We ran hybrid DFT (HSE06) on famatinite Cu3SbS4 (I-42m) and found that its formation energy per atom is -0.33 eV/atom. Measurements on Cu3SbS4 (I-42m) find a formation enthalpy of -248 kJ/mol (powder, 298 K, EMF). We ran DFT (PBE) on Be2Co3Lu (P6/mmm) and found that its V/N is 12.0 A^3/atom. We ran hybrid DFT (HSE06) on double perovskite WCaBa2O6 (Fm-3m) and found that its calculated VBM–CBM gap is 4.27 eV. Measurements on WCaBa2O6 (I4/m) find a band gap of 3.6 eV (powder, diffuse reflectance). We ran DFT (r2SCAN) on Fe2Co2Sr2Ba2O9 (P4/mmm) and found that its density is 5.93 g cm⁻³ and its energy of cohesion is 5.23 eV/atom. When CuYSe2 (P2_1/c) is calculated with r2SCAN+rVV10, the formation energy per atom is -1.43 eV/atom. We ran DFT (r2SCAN) on PtK2P2 (Cmcm) and found that its formation energy per atom is -0.42 eV/atom. We ran r2SCAN+rVV10 on Tl3SbS3 (R3m) and found that its V/N is 28.1 A^3/atom. We ran LDA against the same mixture on Na2LiScO2N6 (C2/m) (compare: mixture) and found that its ΔE_LDA vs. competing-phase mixture is 12 meV atom⁻¹. We ran DD-RSH-CAM, with the vacuum from r2SCAN on a vacancy-ordered double perovskite PdCs2Br6(111) slab and found that its ionization energy (IE) calculated with the DD-RSH-CAM hybrid functional is 7.50 eV and its electron affinity (EA) from the DD-RSH-CAM hybrid functional is 4.71 eV. When GaNa2BO4 (I-4) is calculated with hybrid DFT (HSE06), the calculated minimum direct energy gap is 5.88 eV. When PbGeTe2 (R3m) is calculated with hybrid DFT (HSE06), the calculated minimum direct energy gap is 1.14 eV. When Ta3Co2Ge3C (P63/mcm) is calculated with DFT (r2SCAN), the net spin moment is 0.00 Bohr magnetons per atom. When CsPt2In (I-42d) is calculated with DFT (r2SCAN), the density is 8.90 g cm⁻³, the energy relative to competing phases is 604 meV atom⁻¹ and the energy of cohesion is 3.43 eV/atom. When AgCuN2O4 (C2/m) is calculated with DFT (r2SCAN), the density is 4.39 g cm⁻³, the energy relative to competing phases is 194 meV atom⁻¹ and the energy of cohesion is 3.65 eV/atom. When EuNiO2 (P4/mmm) is calculated with DFT (r2SCAN), the formation energy per atom is -2.21 eV/atom. We ran r2SCANh on La3CuGeS7 (P63) and found that its calculated minimum direct energy gap is 2.88 eV, its density is 4.70 g cm⁻³ and its energy relative to competing phases is -60 meV atom⁻¹. When La3CuGeS7 (P63) is measured, the band gap is 2.57 eV (hexagonal, approximate).